Calculated properties

Co11PbSi4 in Pm-3m, #221 / GGA-PBEsol / volume: 11.2 A^3/atom
NbV2W9 in Immm / SOGGA11 / volume: 15.9 A^3/atom
NiCO5 in P1 / r²SCAN+rVV10 / volume: 10.8 A^3/atom
La2Ni2O5 in P42/m, #84 / HSE / volume: 13.1 A^3/atom
VMo2 in Cmcm, #63 / vdW-DF2 / volume: 15.8 A^3/atom
BaAu2Si in I41/amd, #141 / GGA-PBEsol / volume: 28.2 A^3/atom
CmCd3O4 in Pm-3m, #221 / GGA-PBEsol / volume: 14.0 A^3/atom
Li3Zn5Ag6 in Amm2, #38 / PET-OMAD-S (machine-learned potential) / volume: 14.8 A^3/atom
Al4SeS3Te2 in Cm, #8 / r²SCAN / volume: 26.5 A^3/atom
AuIn2Sn2Sb in R-3m, #166 / PET-OMat-S (machine-learned potential) / volume: 26.7 A^3/atom
Ag2HgGeS3Se in Cm, #8 / PET-OMat-S (machine-learned potential) / volume: 24.7 A^3/atom
Cs3RbPt2Bi4 in Amm2, #38 / PET-OMat-S (machine-learned potential) / volume: 42.6 A^3/atom
Sc3BiS6 in P21/m / GGA-PBEsol / volume: 20.3 A^3/atom
Sr2NiPt3Si4 in P-4m2, #115 / MACE-MPA-0 (machine-learned potential) / volume: 18.2 A^3/atom
Mn2Al3Ga3 in C222, #21 / r²SCAN / volume: 14.8 A^3/atom
Ba2PbBr3I3 in P-62m, #189 / r²SCAN / volume: 35.9 A^3/atom
Fr4K2ICl5 in P-3m1, #164 / GGA-PBEsol / volume: 41.1 A^3/atom
Ba2Ir2Al7In in P2/m, #10 / r²SCAN / volume: 22.3 A^3/atom
K2TaNbO6 in I4mm / MACE-MPA-0 (machine-learned potential) / volume: 13.4 A^3/atom
SrHOBr in C2/m, #12 / r²SCAN / volume: 20.8 A^3/atom
ZnSnSiO5 in C2/c, #15 / GGA-PBEsol / volume: 12.5 A^3/atom
Mo3Al8 in C2/m / r²SCAN / volume: 14.9 A^3/atom
Cu2FeSnS4 in P-42m, #111 / r²SCAN / volume: 19.7 A^3/atom [measured: volume = 19.84 Å³/atom (diffraction)]
Ti8AgAuGa6 in I4/mmm, #139 / r²SCAN / volume: 15.8 A^3/atom